DFT results

We ran PBEsol on trigonal VTa₂C₃ (P3̄m1) and found that its volume per atom is 10 Å³/atom.
Experiment gives Se (P3221) a volume of 27.10 Å³/atom (diffraction). When trigonal Se (P3221) is calculated with PBE+D3(BJ), the volume per atom is 24 Å³/atom.
In the lab, MnAs (Pnma) shows a volume of 16.73 Å³/atom (diffraction). When MnAs (P63/mmc) (started as P63/mmc) is calculated with PBEsol, the volume per atom is 15 Å³/atom.
When tetragonal MnK₂RbF₅ (P4/mbm) is calculated with PBE+U, the volume per atom is 19 Å³/atom.